Simulation summary

With PBEsol, we obtain for AgIr4Zr (#216) a calculated E_gap of 0.0 eV. With GW (G₀W₀@PBE), we obtain for SnGe3SSe3 (Pm) a calculated E_gap of 0.9 eV. Calculations on wurtzite AlN (#186) (+2% uniaxial strain along [0001]) with PBE0 yield a calculated E_gap of 6.2 eV. Measurements on unstrained AlN (wurtzite, P63mc) find a band gap of 6.2 eV (300 K, direct). Calculations on Cd2PbSe3 (I-4m2) with AM05 yield a calculated E_gap of 1.0 eV. Calculations on ordered In0.4Ga0.6N (#5) with vdW-DF yield a calculated E_gap of 0.4 eV. Experiment gives In0.4Ga0.6N (alloy, P63mc) a band gap of 2.05 eV (film, optical transmission). Calculations on ScTaO4 (P-4m2) with PBE yield a calculated E_gap of 2.6 eV. With WC, we obtain for ordered Ge0.5Si0.5O2 (#65) (+2% uniaxial strain along [100]) a calculated E_gap of 3.0 eV. With PBE, we obtain for Nb3CS2 (#164) (at 6 GPa) a calculated E_gap of 0.0 eV. With PBEsol+D3(BJ), we obtain for ordered In0.25Ga0.25Al0.5N (#6) a calculated E_gap of 1.8 eV. Calculations on Pd5NiGe3 (Amm2) with r2SCAN+rVV10 yield a calculated E_gap of 0.0 eV. Calculations on 8H-SiC (+3% biaxial strain in the (0001) plane, other dimensions held) with BLYP yield a calculated E_gap of 2.0 eV. Experiment gives unstrained SiC (8H, P63mc) a band gap of 2.86 eV (indirect, exciton gap). With HSE06, we obtain for CdHgS2 (P-4m2) a calculated E_gap of 1.2 eV. With PBEsol, we obtain for ScAlN2 (R-3m) (R-3m order with 25% unlike pairs) a calculated E_gap of 0.5 eV. With GLLB-SC, we obtain for In2Cd2O5 (#164) (at 4 GPa) a calculated E_gap of 1.6 eV. With HSE06@PBE, we obtain for LiAsF6 (R-3) a calculated E_gap of 7.8 eV. With r2SCAN+rVV10, we obtain for Ti2SrB2O7 (#155) (+3% uniaxial strain along [11-20]) a calculated E_gap of 0.2 eV. With r2SCAN, we obtain for Ni5CoIr2Si8 (#6) a calculated E_gap of 0.0 eV. With PBE, we obtain for ZnCu2Ga (#123) (on the lattice of NiCu2Zn) a calculated E_gap of 0.0 eV. Calculations on WGeSi (#107) (+1% biaxial strain in the (001) plane) with r2SCAN yield a calculated E_gap of 0.0 eV. With HSE06@PBE, we obtain for ZrPbO3 (#99) a calculated E_gap of 3.2 eV. With GLLB-SC, we obtain for a nanosheet of ordered InSe0.5S0.5 (+2.4% biaxial strain in its plane) a calculated E_gap of 2.6 eV. Calculations on rock salt LiCl (#225) with HSE06 yield a calculated E_gap of 7.5 eV. When it is measured, the optical gap is 8.6 eV (lowest absorption peak). With HSE06@PBE, we obtain for ordered Mg0.5Zn0.5Te (#160) (-1% uniaxial strain along [11-20]) a calculated E_gap of 2.2 eV. Calculations on Cu6SeTe5 (Cm) with WC yield a calculated E_gap of 0.0 eV.